We ran PET-OMat-S (machine-learned potential) on BaPtIrSi₂ [I4̄m2] and found that its volume is 21 Å³/atom.
We ran PBEsol+DMFT on Hf₂MnFeIr₂Al₂ [P4̄m2] and found that its theoretical band gap is 0.0 eV.
When beta-AgBiSe₂ (pressure: 6 GPa) is calculated with hybrid DFT (HSE06), the lattice constant a is 4.080 Å, the lattice constant c is 19.02 Å, the density is 8.624 g/cm³, the mean distance to the nearest neighbour is 2.815 Å, the shortest distance from Ag to its first shell of neighbours is 2.790 Å and the longest distance from Ag to its first shell of neighbours is 2.790 Å. As measured, AgBiSe2 (P-3m1) at ambient pressure has a density of 7.95 g/cm³ (300 K, X-ray density). As measured, AgBiSe2 (R-3m) at ambient pressure has a = 4.165, c = 19.793 Å (diffraction).
When La₄Pt₃Au [Pmm2] is calculated with PET-OMat-S (machine-learned potential), the formation energy is -1.1 eV/atom.
When AgBC4PN3 [R3m] (+2.4% uniaxial strain along [11-20]) is calculated with PBE0-1/3, the theoretical band gap is 6.5 eV.
We ran PET-OMat-S (machine-learned potential) on RbVS₂ [R3̄m] (remark: without LO-TO splitting) and found that its highest zone-center phonon frequency is 288 cm-1.
We ran PET-OMat-S+D3(BJ) (machine-learned potential) on rhombohedral Lu₆MoO₁₂ (under uniaxial strain of -3% in the [0001] direction, other dimensions fixed) and found that its energy relative to the unstrained cell is 10.73 meV/atom and its uniaxial stress, positive in tension is -9.484 GPa.
We ran DFT-PBEsol on Al₇P₂As₃Bi₂ [R3m] and found that its density of states within about 0.4 eV of the Fermi level is 0.095 states/eV per atom.